DFT results

Calculations on HfPdZn2 (F-43m) with DFT (r2SCAN) yield a cell volume per atom of 15.8 Å³/atom.
With r2SCAN+rVV10, we obtain for orthorhombic La6SnS4 (Cmcm) a cell volume per atom of 28.2 Å³/atom.
With DFT (r2SCAN), we obtain for Ca4Rh2Zn3 (C2/m) a cell volume per atom of 23.3 Å³/atom.
With DFT (r2SCAN), we obtain for monoclinic Y2IrCu2 (C2/m) a cell volume per atom of 19.8 Å³/atom.
Calculations on tetragonal Ce3Ir2B2N3 (I4/mmm) with DFT (r2SCAN) yield a cell volume per atom of 14.4 Å³/atom.
With DFT (r2SCAN), we obtain for MnCu2Au6 (C2/m) a cell volume per atom of 16.1 Å³/atom.
With DFT (r2SCAN), we obtain for cubic Co2PdS4 (Fd-3m) a cell volume per atom of 15.5 Å³/atom.
With DFT (r2SCAN), we obtain for hexagonal Na2TcH9 (P-62m) a cell volume per atom of 9.1 Å³/atom.
Calculations on hexagonal SrCa2Zn6 (P6/mmm) with DFT (r2SCAN) yield a cell volume per atom of 22.6 Å³/atom.
Calculations on rhombohedral Mn6Fe7 (R-3m) with DFT (r2SCAN) yield a cell volume per atom of 12.8 Å³/atom.
Calculations on TaWMo (I4mm) with DFT (r2SCAN) yield a cell volume per atom of 16.4 Å³/atom.
Calculations on CaCuAg2Al2 (Cmmm) with DFT (r2SCAN) yield a cell volume per atom of 18.4 Å³/atom.
With DFT (r2SCAN), we obtain for LaFe6Al6 (Immm) a cell volume per atom of 14.8 Å³/atom.
Calculations on monoclinic ScNb2C2 (C2/c) with DFT (r2SCAN) yield a cell volume per atom of 13.8 Å³/atom.
Calculations on KFeB4O6F3 (P21/c) with r2SCAN+U yield a cell volume per atom of 10.2 Å³/atom. When KFeB4O6F3 (P21/c) is measured, the volume is 10.12 Å³/atom (298 K, diffraction).
Calculations on triclinic C6H8O4 (P1) with r2SCAN+rVV10 yield a cell volume per atom of 8.5 Å³/atom. In experiments on it, the volume is 9.21 Å³/atom (293 K, diffraction).